First-principles data

compound & symmetry & experimental value & theory & lattice constant a [Å] & unit-cell parameter b [Å] & lattice parameter c [Å] \\
\hline
CdEuGeSe$_{4}$ & Ama2 & a = 10.752, b = 10.627, c = 6.674 Å (293 K, X-ray diffraction, on the paper's own axes) & PBE+U & 11.00 & 10.85 & 6.748 \\